Calculated properties

Q: What does PET-OMAD-S (machine-learned potential) give for InAuSb2 [P3m1, No. 156]?
A: The lowest optical phonon frequency at Γ (imaginary shown as negative) is 31.79 1/cm.

Task: estimate the r2SCAN meta-GGA result for fluorite calcium difluoride.
Answer: lowest optical phonon frequency at Γ (imaginary shown as negative) 263.2 1/cm and relative permittivity ε_r (electronic contribution, averaged over directions) 2.191
In the lab, it shows an electronic permittivity of 2.05 (fluorite, 300 K, FT-IR reflectivity and transmittance with Lorentz fit).

Q: What does PET-OMat-S (machine-learned potential) give for TiWGe [P-62m, No. 189]?
A: The lowest optical phonon frequency at Γ (imaginary shown as negative) is 98.88 1/cm.

Q: What does DFT (PBEsol) give for ScInAlN3 [P3m1, No. 156] (+1% biaxial (0001) strain at constant perpendicular cell length)?
A: The lowest optical phonon frequency at Γ (imaginary shown as negative) is 127.7 1/cm, the relative permittivity ε_r (electronic contribution, averaged over directions) is 8.334, the static refractive index n(0) averaged over directions is 2.887 and the linear birefringence (e-ray index minus o-ray index) is -0.014.

Task: estimate the DFT (PBE) result for titanium orthosilicate [F-43m, No. 216] ((001) plane strained biaxially by -0.75%).
Answer: lowest optical phonon frequency at Γ (imaginary shown as negative) -37.38 1/cm, relative permittivity ε_r (electronic contribution, averaged over directions) 2.598, static refractive index n(0) averaged over directions 1.612 and linear birefringence (e-ray index minus o-ray index) 0.011

Q: What does DFT (PBE) give for Sc2InAlN4 [Cm, No. 8] (at a pressure of 5 GPa)?
A: The lowest optical phonon frequency at Γ (imaginary shown as negative) is 150.6 1/cm and the relative permittivity ε_r (electronic contribution, averaged over directions) is 8.616.

Task: estimate the r2SCAN meta-GGA result for Ti2SiGe [C2/m, No. 12] ((001) plane strained biaxially by -1%).
Answer: lowest optical phonon frequency at Γ (imaginary shown as negative) 23.53 1/cm

Q: What does PET-OMat-S (machine-learned potential) give for Pd3Ag3Sn2 [R-3m, No. 166]?
A: The lowest optical phonon frequency at Γ (imaginary shown as negative) is 39.82 1/cm.

Task: estimate the DFT (PBEsol) result for In2GaAlO6 [P-6m2, No. 187].
Answer: lowest optical phonon frequency at Γ (imaginary shown as negative) 87.21 1/cm

Q: What does DFT (PBEsol) give for NaLiCu2Se2 [P4mm]?
A: The lowest optical phonon frequency at Γ (imaginary shown as negative) is 64.85 1/cm.

Task: estimate the PET-MAD-S 1.6 (machine-learned potential) result for Al4PAs2Sb [Pm, No. 6].
Answer: lowest optical phonon frequency at Γ (imaginary shown as negative) 58.43 1/cm

Task: estimate the WC result for a sheet of Sn2CO2 (+1.5% biaxial strain in its plane).
Answer: lowest optical phonon frequency at Γ (imaginary shown as negative) 108.4 1/cm

Q: What does DFT (PBEsol) give for matlockite PbFCl?
A: The lowest optical phonon frequency at Γ (imaginary shown as negative) is 43.62 1/cm.

Task: estimate the DFT-LDA result for boron nitride [P-6m2, No. 187] ((0001) plane strained biaxially by +4.5%).
Answer: lowest optical phonon frequency at Γ (imaginary shown as negative) 61.30 1/cm

Task: estimate the PET-OMAD-S (machine-learned potential) result for a freestanding sheet of gallium(III) iodide (lattice parameters set to InI3 values).
Answer: lowest optical phonon frequency at Γ (imaginary shown as negative) 36.11 1/cm

Q: What does DFT (PBE) give for ZnAl2 [P-3m1, No. 164] ((0001) plane strained biaxially by -1%) (remark: doubtful: the k-mesh, or the interpolation on it, may be too coarse)?
A: The lowest optical phonon frequency at Γ (imaginary shown as negative) is 88.06 1/cm.

Task: estimate the DFT (PBEsol) result for Al4PSb3 [P-4m2, No. 115] (shear strain of +4.5% between the [001] and [110] directions).
Answer: lowest optical phonon frequency at Γ (imaginary shown as negative) 53.92 1/cm

Q: What does DFT (PBEsol) give for SiGe [Ama2, No. 40] (ε_[100] = +0.8%, uniaxial)?
A: The lowest optical phonon frequency at Γ (imaginary shown as negative) is 64.98 1/cm.

Task: estimate the r²SCAN+rVV10 result for Mo4S2Se3Te3 [P3m1, No. 156].
Answer: lowest optical phonon frequency at Γ (imaginary shown as negative) 16.46 1/cm

Task: estimate the DFT (PBEsol) result for Pb3S2Se [Immm, No. 71] (ε_[100] = -0.75%, uniaxial).
Answer: lowest optical phonon frequency at Γ (imaginary shown as negative) 30.41 1/cm

Q: What does DFT (PBEsol) give for tetragonal platinous oxide (lattice parameters set to PdO values)?
A: The lowest optical phonon frequency at Γ (imaginary shown as negative) is 134.7 1/cm.

Task: estimate the DFT (PBEsol) result for a freestanding sheet of CaH2O2 (biaxially strained in plane by +3%).
Answer: lowest optical phonon frequency at Γ (imaginary shown as negative) 235.3 1/cm

Task: estimate the DFT (PBE) result for CaPd2Si2 [I4/mmm, No. 139].
Answer: lowest optical phonon frequency at Γ (imaginary shown as negative) 107.8 1/cm

Task: estimate the PET-OMAD-S (machine-learned potential) result for InGa3O6 [R3, No. 146] (ε_[0001] = +2.4%, uniaxial).
Answer: lowest optical phonon frequency at Γ (imaginary shown as negative) 132.5 1/cm

Q: What does bond-order (force field) give for Cd2SeTe [P-4m2, No. 115] ((001) plane strained biaxially by -0.8%)?
A: The lowest optical phonon frequency at Γ (imaginary shown as negative) is 79.39 1/cm.

Task: estimate the MACE-MPA-0 (machine-learned potential) result for ZrWSi4 [P2, No. 3].
Answer: lowest optical phonon frequency at Γ (imaginary shown as negative) 92.61 1/cm

Q: What does PET-OMat-S (machine-learned potential) give for SrCu2O3 [Cmmm, No. 65] (at a pressure of 1.5 GPa)?
A: The lowest optical phonon frequency at Γ (imaginary shown as negative) is 96.60 1/cm.

Task: estimate the MACE-MPA-0 (machine-learned potential) result for Sc3AlO6 [Cm].
Answer: lowest optical phonon frequency at Γ (imaginary shown as negative) 105.5 1/cm

Q: What does PET-OMat-S (machine-learned potential) give for CdPbSTe [R3m, No. 160]?
A: The lowest optical phonon frequency at Γ (imaginary shown as negative) is 26.87 1/cm.

Task: estimate the GFN1-xTB (tight binding) result for ZrSi5C6 [P3m1, No. 156].
Answer: lowest optical phonon frequency at Γ (imaginary shown as negative) 43.95 1/cm

Task: estimate the DFT-LDA result for Ga4PN3 [P-43m] (at 15 GPa).
Answer: lowest optical phonon frequency at Γ (imaginary shown as negative) 147.2 1/cm

Q: What does PET-OMat-S (machine-learned potential) give for WTiIr2Co4 [Amm2, No. 38]?
A: The lowest optical phonon frequency at Γ (imaginary shown as negative) is 103.0 1/cm.